Computed values

DFT (PBEsol) run on IrMn (P4/mmm), +2.4% biaxial strain in the (001) plane finished: volume = 13.0 Å³/atom [measured: unstrained IrMn (P4/mmm): volume = 13.53 Å³/atom (diffraction)]
DFT (PBEsol) run on HfGeZrTiO8 (I-4), +1.6% isotropic strain within the (001) plane finished: volume = 10.6 Å³/atom
PBE+D3(BJ) run on ordered ReS1.5Se0.5 (P3m1) finished: volume = 17.4 Å³/atom
PET-OMat-S (machine-learned potential) run on GaC6 (P6/mmm) (remark: doubtful: it relaxed to a cell whose proportions differ from the given one's by over 8%) finished: volume = 16.4 Å³/atom